{"formula": "Mg₂P₂Se₆", "sg": "R3̄, rhombohedral", "xc": "QSGW with the vertex", "band gap by QSGW with the vertex [eV]": 3.88, "least direct gap by QSGW with the vertex [eV]": 3.88}
{"formula": "CsAgTe", "sg": "Pmma, orthorhombic", "xc": "QSGW with the vertex", "band gap by QSGW with the vertex [eV]": 3.13, "least direct gap by QSGW with the vertex [eV]": 3.13}
{"formula": "tantala", "sg": "I4₁/amd, tetragonal", "xc": "QSGW with the vertex", "band gap by QSGW with the vertex [eV]": 5.03, "least direct gap by QSGW with the vertex [eV]": 5.63, "experiment": "Ta2O5 (Amm2): band gap = 4.0 eV (powder, diffuse reflectance); Ta2O5 (phase not stated): band gap = 4.0 eV"}
{"formula": "Cs₂TaVN₄", "sg": "F4̄3m, cubic", "xc": "QSGW with the vertex", "band gap by QSGW with the vertex [eV]": 2.18, "least direct gap by QSGW with the vertex [eV]": 2.22}
{"formula": "K₄TiSiAs₄", "sg": "I222, orthorhombic", "xc": "QSGW with the vertex", "band gap by QSGW with the vertex [eV]": 1.56, "least direct gap by QSGW with the vertex [eV]": 1.57}
{"formula": "wurtzite boron phosphide", "xc": "QSGW with the vertex", "band gap by QSGW with the vertex [eV]": 1.98, "least direct gap by QSGW with the vertex [eV]": 3.89, "experiment": "BP (F-43m): band gap = 2.0 eV (300 K), smallest direct gap = 4.25 eV (film, photo- and electroreflectance)"}
{"formula": "hexagonal-diamond Ge", "sg": "P63/mmc", "xc": "QSGW with the vertex", "band gap by QSGW with the vertex [eV]": 0.53, "least direct gap by QSGW with the vertex [eV]": 0.53}
{"formula": "Na₂Ca(O₂)₂", "sg": "I4̄2d, tetragonal", "xc": "QSGW with the vertex", "band gap by QSGW with the vertex [eV]": 7.04, "least direct gap by QSGW with the vertex [eV]": 7.11}
{"formula": "GeSi5", "sg": "C2", "xc": "QSGW with the vertex", "band gap by QSGW with the vertex [eV]": 2.13, "least direct gap by QSGW with the vertex [eV]": 2.57}
{"formula": "CsRbSn₂O₃", "sg": "R3̄m, rhombohedral", "xc": "QSGW with the vertex", "band gap by QSGW with the vertex [eV]": 3.13, "least direct gap by QSGW with the vertex [eV]": 3.13}
{"formula": "GeSi₂", "sg": "C222₁, orthorhombic", "xc": "QSGW with the vertex", "band gap by QSGW with the vertex [eV]": 2.25, "least direct gap by QSGW with the vertex [eV]": 2.69}
{"formula": "CaCdS2", "sg": "R-3m", "xc": "QSGW with the vertex", "band gap by QSGW with the vertex [eV]": 3.90, "least direct gap by QSGW with the vertex [eV]": 4.11}
{"formula": "SbOF₃", "sg": "P2₁/m, monoclinic", "xc": "QSGW with the vertex", "band gap by QSGW with the vertex [eV]": 7.69, "least direct gap by QSGW with the vertex [eV]": 8.03}
{"formula": "monoclinic Ba₂BiSbO₆", "xc": "QSGW with the vertex", "band gap by QSGW with the vertex [eV]": 3.79, "least direct gap by QSGW with the vertex [eV]": 4.88}
{"formula": "Cd₄Te₂SeS", "sg": "I4̄, tetragonal", "xc": "QSGW with the vertex", "band gap by QSGW with the vertex [eV]": 2.00, "least direct gap by QSGW with the vertex [eV]": 2.00}
{"formula": "dicalcium stannide", "sg": "Pnma, orthorhombic", "xc": "QSGW with the vertex", "band gap by QSGW with the vertex [eV]": 0.40, "least direct gap by QSGW with the vertex [eV]": 0.40, "experiment": "band gap = 0.9 eV (298 K), band gap = 0.9 eV (298 K, from conductivity slope or optical absorption edge, not stated which)"}